Simulation summary

## Ca5SeS3Te (Cm), on the lattice of Sr5SeS3Te
WC results
computed min. direct gap: 2.526 eV

## ZnTeO4 (P2/c)
HISS results
computed min. direct gap: 4.535 eV

## MgZnO2 (P4/mmm), at 10 GPa
DFT (r2SCAN) results
computed min. direct gap: 4.147 eV
observed: MgZnO2 (alloy, P63mc): band gap 4.5 eV (film)

## SnScAgO4 (No. 82)
DD-RSH-CAM+SOC results
computed min. direct gap: 4.993 eV

## orthorhombic barium disilicide, -1.6% biaxial strain parallel to (010)
hybrid DFT (HSE06) results
computed min. direct gap: 1.369 eV
observed: BaSi2 (Pnma): smallest direct gap 1.39 eV (film, 500 nm, 295 K, direct absorption edge from photocurrent spectrum)

## gamma-tellurium dioxide, uniaxial strain ∥ [100]: -3.6%
revPBE0 results
computed min. direct gap: 5.232 eV
observed: unstrained TeO2 (alpha-TeO2 (paratellurite), P41212): smallest direct gap 3.79 eV (powder, diffuse reflectance spectroscopy)

## TiCaN2 (No. 59)
hybrid DFT (HSE06) results
computed min. direct gap: 1.796 eV

## YGaSe3 (P3m1)
r2SCAN+D3(BJ) results
computed min. direct gap: 0.568 eV

## Te2As2S (No. 166)
ωB97X results
computed min. direct gap: 5.242 eV

## ZnCdMg2O4 (No. 115), uniaxial strain ∥ [001]: +1%
DFT-LDA results
computed min. direct gap: 1.314 eV

## ZnCdMg4O6 (No. 164)
hybrid DFT (HSE06) results
computed min. direct gap: 3.861 eV

## AlGa5P4As2 (No. 156), uniaxial strain ∥ [11-20]: -1%
M06-SX results
computed min. direct gap: 1.742 eV

## RbClF2 (No. 166)
DD-RSH-CAM results
computed min. direct gap: 9.572 eV

## CdMgSi2P4 (No. 82), (001) biaxial strain, ε∥ = +2.4%, ε⊥ = 0
HISS results
computed min. direct gap: 2.343 eV
E_strained − E_unstrained: 14.07 meV/atom
average in-plane stress (tensile positive): 4.299 GPa

## RbCs3Te2 (No. 115), (001) biaxial strain, ε∥ = +1.5%, ε⊥ = 0
DD-RSH-CAM+SOC results
computed min. direct gap: 3.454 eV

## ScInS3 (P21/m), on the lattice of ScInSe3
DD-r2SCANH results
computed min. direct gap: 3.409 eV

## La4S2TeSeH4 (No. 12)
hybrid DFT (HSE06) results
computed min. direct gap: 2.878 eV

## ZrHf2S2Se4 (No. 12), -2% biaxial strain parallel to (001)
rev-vdW-DF2 results
computed min. direct gap: 0.508 eV

## Al2CaC2 (No. 164)
DD-r2SCANH results
computed min. direct gap: 2.960 eV

## AlScN2 (No. 123), +1.2% biaxial strain parallel to (001)
DD-r2SCANH results
computed min. direct gap: 1.865 eV

## MgZn2WO6 (R3)
GW (G₀W₀@HSE06) results
computed min. direct gap: 5.086 eV

## IrMgNaH6 (No. 216)
hybrid DFT (HSE06) results
computed min. direct gap: 5.087 eV

## GaAl4As4Sb (Imm2), on the lattice of InAl4As4Sb
DFT (r2SCAN) results
computed min. direct gap: 1.318 eV

## Sr2ZnAsBi (P21/m), on the lattice of Sr2ZnPBi
hybrid DFT (HSE06) results
computed min. direct gap: 0.729 eV